cubic ScN, uniaxial strain ε = +1% along [001]
functional: optB88-vdW
remark: without LO-TO splitting
maximum zone-center phonon frequency (no LO-TO splitting): 289 cm^-1
lab value: ScN (Fm-3m): highest zone-centre phonon 340.7 cm⁻¹ (film, spectroscopic ellipsometry)

TiNbAl₄ (Amm2)
functional: PET-MAD-S 1.6 (machine-learned potential)
remark: without LO-TO splitting
maximum zone-center phonon frequency (no LO-TO splitting): 364 cm^-1

TaNb₂C₃ (P-6m2), (0001) plane strained biaxially by +2.4%, remaining dimensions unchanged
functional: GGA-PBEsol
calculated bandgap energy: 0.00 eV

Cd₃S₂Se (Imm2)
functional: GGA-PBEsol
formation energy: -0.62 eV atom⁻¹